r2SCAN predicts that the strontium tungsten germanide SrW₅Ge₃ in #11 has a magnetic moment of 0.00 μB per atom.
r2SCAN predicts that the ytterbium magnesium nickel oxide YbMg₁₁Ni₄O₁₆ in #139 has a magnetic moment of 0.00 μB per atom.
r2SCAN gives the platinum aluminum oxide Pt₇Al₃O₆ in #164 (remark: the magnetic order is undecided) a magnetic moment of 0.05 μB per atom.
r2SCAN+rVV10 gives Ti2CO2 in Pmmn a magnetic moment of 0.00 μB per atom.
r2SCAN+rVV10 gives the copper palladium chloride CuPdCl₄ in #14 (remark: the magnetic order is undecided) a magnetic moment of 0.17 μB per atom.
r2SCAN+U predicts that the strontium iron oxide SrFe₂O₅ in #65 has a magnetic moment of 1.04 μB per atom.
r2SCAN+U predicts that NiO2 in Pa-3 has a magnetic moment of 0.00 μB per atom.
r2SCAN+U gives the barium manganese fluoride Ba₂MnF₇ in #108 a magnetic moment of 0.00 μB per atom.
As measured, YCo4Si (hexagonal CaCu5-type, P6/mmm) has a saturation moment per atom of 0.4483 μB (powder, 5 K, SQUID magnetisation). r2SCAN gives the yttrium cobalt silicide YCo₄Si in #65 a magnetic moment of 0.00 μB per atom.
r2SCAN+U gives the calcium manganese aluminum oxide CaMnAl₂O₆ in #14 (remark: the magnetic order is undecided) a magnetic moment of 0.30 μB per atom.
r2SCAN gives the indium tungsten nitride InW₂N₅ in #9 a magnetic moment of 0.00 μB per atom.
PBEsol gives the Fe-Zn compound Fe₃Zn in #194 a magnetic moment of 1.38 μB per atom.